Simulation summary

Ba$_3$Ti$_3$O$_6$(BO$_3$)$_2$ (P$\bar{6}$2m) by the RPA on formation and cohesion (on PBEsol's orbitals) → cohesive energy by the RPA 6.05 eV per atom
titanium palladium silicide TiPdSi (Pnma) by the RPA on formation and cohesion (on PBEsol's orbitals) → cohesive energy by the RPA 4.94 eV per atom
Li$_3$BN$_2$ (P2$_1$/c) by the RPA on formation and cohesion (on PBE's orbitals) → cohesive energy by the RPA 4.17 eV per atom, formation energy by the RPA -0.91 eV per atom [expt.: Li3BN2 (P42/mnm): formation enthalpy -534 kJ/mol (give or take 0.029)]
2H-SnS$_2$ by the RPA on formation and cohesion (on PBEsol's orbitals) → cohesive energy by the RPA 3.33 eV per atom [expt.: cohesive energy 3.49 eV per atom (heats of formation)]
B2 MgAu by the RPA on formation and cohesion (on PBEsol's orbitals) → cohesive energy by the RPA 2.89 eV per atom, formation energy by the RPA -0.59 eV per atom
zinc thallium arsenide ZnTlAs (P6$_3$/mmc) by the RPA on formation and cohesion (on PBEsol's orbitals) → cohesive energy by the RPA 2.14 eV per atom, formation energy by the RPA -0.12 eV per atom
cobalt phosphide CoP$_2$ (P2$_1$/c) by the RPA on formation and cohesion (on PBEsol's orbitals) → cohesive energy by the RPA 4.20 eV per atom
indium sulfide InS (Pnnm) by the RPA on formation and cohesion (on PBEsol's orbitals) → cohesive energy by the RPA 3.16 eV per atom
Pd2In3 (P-3m1) by the RPA on formation and cohesion (on PBEsol's orbitals) → cohesive energy by the RPA 3.37 eV per atom
Zr-Ag compound Zr$_2$Ag (I4/mmm) by the RPA on formation and cohesion (on PBEsol's orbitals) → cohesive energy by the RPA 5.01 eV per atom
SrAl2Te4 (I422) by the RPA on formation and cohesion (on PBEsol's orbitals) → cohesive energy by the RPA 3.38 eV per atom, formation energy by the RPA -1.02 eV per atom
NaLi$_5$B$_2$N$_4$ (P2$_1$) by the RPA on formation and cohesion (on PBEsol's orbitals) → cohesive energy by the RPA 4.05 eV per atom, formation energy by the RPA -0.84 eV per atom